First-principles data

In experiments on TlBr (Pm-3m), the smallest direct gap is 3.05 eV (optical). At the TASK level, CsCl-type TlBr (geometry optimized at the r²SCAN+rVV10 level) shows a calculated direct gap Eg^dir of 3.50 eV.
At the HSEsol level, thortveitite-type Mn2P2O7 (C2/m) shows a calculated direct gap Eg^dir of 5.28 eV.
As measured, V2O5 (Pmmn) has a smallest direct gap of 2.3 eV (powder, diffuse reflectance). At the HSE06+D3 level, alpha-V2O5 (Pmmn, no. 59) shows a calculated direct gap Eg^dir of 3.87 eV.
According to r2SCANh, Sr2CuO2Br2 (I4/mmm) has a calculated direct gap Eg^dir of 2.62 eV.
Experiment gives ZnGeN2 (Pna21) a band gap of 3.3 eV (approximate value). According to HSEsol, orthorhombic ZnGeN2 (Pna21, no. 33) has a calculated direct gap Eg^dir of 3.38 eV.
According to DFT (r2SCAN), langasite-type Ca3Ga3TaSi2O14 has a calculated direct gap Eg^dir of 4.82 eV.
According to RPBE, ReO3-type ScF3 has a calculated direct gap Eg^dir of 6.53 eV.
As measured, Te (P3121) has a band gap of 0.32 eV (300 K, direct). According to HSE06, corrected for spin-orbit coupling, Te-I has a calculated direct gap Eg^dir of 0.82 eV.